Simulation summary

[r2SCAN] Ca2Al3Ga5 (No. 38): theoretical density = 4.142 g/cm3, average nearest-neighbor distance = 2.705 angstrom, lattice parameter along the a axis = 6.172 angstrom, unit cell dimension b = 6.171 angstrom, unit cell dimension c = 10.73 angstrom
[HSE06] NaYIn2I6 (R3): enthalpy of formation = -1.2 eV atom⁻¹
[MACE-MPA-0 (machine-learned potential)] MgNiO2 (No. 123): Hill shear modulus = 107.9 GPa, E_VRH = 266.1 GPa, frequency of the highest optical mode at Γ in the computed cell = 504.8 cm-1, Poisson's ratio (Voigt–Reuss–Hill average) = 0.233, polycrystalline longitudinal sound velocity = 7.916 km/s, S-wave velocity of the polycrystalline material = 4.668 km/s
[vdW-DF-cx] Tl3AsS3 (No. 160), biaxial ε∥ = +0.8%, (0001) plane: cell volume per atom = 26 A^3/atom; vs measured: unstrained Tl3AsS3 (R3m): volume 26.41 Å³/atom (diffraction)
[PBEsol] AuLi2 (No. 141): calculated electronic band gap = 0.0 eV
[rSCAN] CaPt2Al (No. 123) (remark: doubtful): mean magnitude of the group velocity on the Fermi surface = 4.802 10⁵ m/s
[SevenNet-l3i5 (machine-learned potential)] FeTi2S4 (Fd-3m) (remark: not the ground state): cell volume per atom = 18 A^3/atom
[PBEsol] In6O (No. 166): cell volume per atom = 30 A^3/atom
[TPSS] Mg2Sc2Pt3 (No. 166), biaxial ε∥ = -3%, (0001) plane: mean density of states in a window of roughly ±0.2 eV centred on EF = 0.507 states/eV per atom
[r²SCAN+rVV10] KNaTa2O6 (No. 38) (remark: doubtful): direction-averaged hole mass mh (harmonic mean) = 1.470 m_e
[SCAN] SrGeF6 (No. 166): direction-averaged hole mass mh (harmonic mean) = 2.750 m_e
[PBEsol] TiCoIrAl (No. 93): cell volume per atom = 13 A^3/atom
[HSE12s] TaNb3Pt8 (Immm): mean density of states in a window of roughly ±0.4 eV centred on EF = 0.328 states/eV per atom
[r²SCAN+D3(BJ)] C4H10N2O4 (No. 56), biaxial ε∥ = +2%, (010) plane: strain-induced change in total energy = 0.569 meV atom⁻¹, average in-plane normal stress (+ tensile, − compressive) = 0.548 GPa
[r2SCAN] BaIn2O4 (P21/m), -1.6% biaxial strain in the (100) plane: lattice parameter along the a axis = 6.438 angstrom, unit cell dimension b = 4.288 angstrom, unit cell dimension c = 7.965 angstrom, theoretical density = 6.615 g/cm3, average nearest-neighbor distance = 2.229 angstrom, shortest In–neighbor distance in the first coordination shell = 2.158 angstrom
[LDA] TiNi5 (No. 12) (remark: doubtful: it includes the strain energy of another functional's geometry): total energy with respect to the Cmmm structure = 12.73 meV atom⁻¹
[HSE06] CaLaMn4As4 (No. 123): magnetic moment = 1.8 Bohr magnetons per atom
[PET-OMat-S (machine-learned potential)] Ti (No. 191), +0.5% uniaxial strain parallel to [0001]: cell volume per atom = 17 A^3/atom; vs measured: unstrained Ti (P63/mmc): volume 17.66 Å³/atom (diffraction)
[rVV10] C10H24P2O4 (No. 12), +2% strain along the [001] axis, no transverse cell relaxation: average nearest-neighbor distance = 1.213 angstrom, shortest O–neighbor distance in the first coordination shell = 1.270 angstrom, longest O–X distance (X = first-shell neighbor) = 1.270 angstrom
[PBEsol] InAu2Sb (No. 123), +1% uniaxial strain parallel to [100]: cell volume per atom = 22 A^3/atom
[PBEsol+DMFT] HfFeCu4 (No. 216): calculated electronic band gap = 0.0 eV
[PBEsol] BaSrTiRuO6 (No. 216), +3% uniaxial strain parallel to [111]: cell volume per atom = 12 A^3/atom
[r2SCAN] RbLi2AsCl6 (No. 148): enthalpy of formation = -1.6 eV atom⁻¹
[optB88-vdW] HgMoIr2 (No. 123): mean density of states in a window of roughly ±0.2 eV centred on EF = 0.558 states/eV per atom, mean magnitude of the group velocity on the Fermi surface = 6.049 10⁵ m/s